Q: What does DFT (PBE) give for monoclinic TiO (C2/m)?
A: The shear modulus is 107 GPa and the Young's modulus is 271 GPa.

When Rb2Au3Tl (Pmma) is measured, the volume is 28.76 Å³/atom (293 K, diffraction).
Task: estimate the r2SCAN meta-GGA result for Rb2Au3Tl (Pmma).
Answer: volume 30 Å³ per atom

Task: estimate the r2SCAN meta-GGA result for Ca2Zr5O12 (P1).
Answer: calculated band gap 4.3 eV

Task: estimate the r2SCAN+U result for Ba7Fe2O10 (I4/mmm).
Answer: calculated least direct gap 1.96 eV

Q: What does the learned potential PET-MAD, at its own relaxed structure and not DFT's give for Be3B2O6 (C2)?
A: The volume, as a learned potential alone relaxes it is 6.91 Å³ per atom, the formation energy, as a learned potential alone relaxes it is -2.742 eV per atom and the energy above rivals, as a learned potential alone relaxes it is 43 meV per atom.

Task: estimate the r2SCAN meta-GGA result for Cs3Tl2Cd2F13 (I4/mmm).
Answer: density 6.32 g/cm³, energy above competing phases 50 meV/atom and cohesive energy 3.44 eV/atom

Task: estimate the r2SCAN meta-GGA result for Gd2Rh6B (P4/mmm).
Answer: shear modulus 76 GPa and Young's modulus 200 GPa

Task: estimate the r2SCAN+U result for Bi2AlCrO6 (R3).
Answer: density 8.52 g/cm³ and energy above competing phases 39 meV/atom

Task: estimate the r2SCAN meta-GGA result for LaBiN2 (C2/c).
Answer: volume 18 Å³ per atom

Q: What does r2SCAN+rVV10 give for LiMgZr2 (R-3)?
A: The formation energy is 0.2 eV per atom.

Q: What does r2SCAN+rVV10 give for Th2Cd (I4/mcm)?
A: The formation energy is -0.1 eV per atom.

Task: estimate the r2SCAN+rVV10 result for TlTeOF5 (Cm).
Answer: formation energy -2.0 eV per atom

Q: What does r2SCAN meta-GGA give for SrMn6PdO12 (Immm)?
A: The formation energy is -2.0 eV per atom.

Q: What does r2SCAN meta-GGA give for Na2Ge3O6 (R-3)?
A: The density is 4.61 g/cm³, the energy above competing phases is 87 meV/atom and the cohesive energy is 4.54 eV/atom.

Q: What does HSE06 hybrid DFT give for Cs2PtXe2 (I-42d)?
A: The calculated band gap is 1.7 eV.

Task: estimate the DFT (PBE) result for Ba7Au5P7 (P-6m2) (spin-restricted).
Answer: density 6.82 g/cm³, cohesive energy 3.65 eV/atom and states at Fermi level 0.03 per eV per atom

Q: What does r2SCAN meta-GGA give for VMnB2 (Pmc21)?
A: The magnetic moment is 0.5 μB per atom.

Task: estimate the r2SCAN meta-GGA result for CsCu(BF4)F2 (Cmcm).
Answer: formation energy -2.7 eV per atom

Task: estimate the r2SCAN+rVV10 result for VOF2 (P4mm).
Answer: volume 14 Å³ per atom

Q: What does r2SCAN+rVV10 give for Mg3SbAs (C2/c)?
A: The density is 3.50 g/cm³, the energy above competing phases is 35 meV/atom and the cohesive energy is 2.86 eV/atom.

Task: estimate the r2SCAN meta-GGA result for MgIrAl (Pnma).
Answer: volume 16 Å³ per atom

Task: estimate the r2SCAN+rVV10 result for AgBI4 (I222).
Answer: formation energy -0.1 eV per atom

Q: What does r2SCAN meta-GGA give for Na2AgHg (F-43m)?
A: The volume is 22 Å³ per atom.

Q: What does r2SCAN meta-GGA give for MgTeO4 (P2/c)?
A: The formation energy is -1.8 eV per atom.

Q: What does a learned potential, on a structure that the potential relaxed and DFT didn't give for LaMnCoSi2 (P4/nmm)?
A: The volume by a learned potential, on a structure that it relaxed and DFT didn't is 16.97 Å³ per atom, the formation energy by a learned potential, on a structure that it relaxed and DFT didn't is -0.566 eV per atom and the energy above rivals by a learned potential, on a structure that it relaxed and DFT didn't is 66 meV per atom.

Task: estimate the r2SCAN meta-GGA result for CsAcMgPoTe2 (Cmcm).
Answer: magnetic moment 0.0 μB per atom

Q: What does r2SCAN meta-GGA give for SrTi(BO3)2 (R-3)?
A: The density is 3.73 g/cm³, the energy above competing phases is 8 meV/atom and the cohesive energy is 6.64 eV/atom.

Q: What does r2SCAN meta-GGA give for CaMgZr2N4 (R-3m)?
A: The volume is 12 Å³ per atom.

Q: What does HSE06+D3 give for SiH3Cl (Cmc21)?
A: The volume is 16 Å³ per atom.

Q: What does DFT (PBE) give for Cu2BeSiS4 (Pmn21)?
A: The calculated least direct gap is 1.68 eV.

Q: What does r2SCAN meta-GGA give for VSBr (Pmmn)?
A: The density is 3.81 g/cm³ and the cohesive energy is 4.15 eV/atom.

Task: estimate the r2SCAN+U result for LaMn6O12 (R-3).
Answer: largest atomic moment 3.36 μB, magnetisation 1.23 T and lead of parallel spins over the best other order 14.1 meV per magnetic atom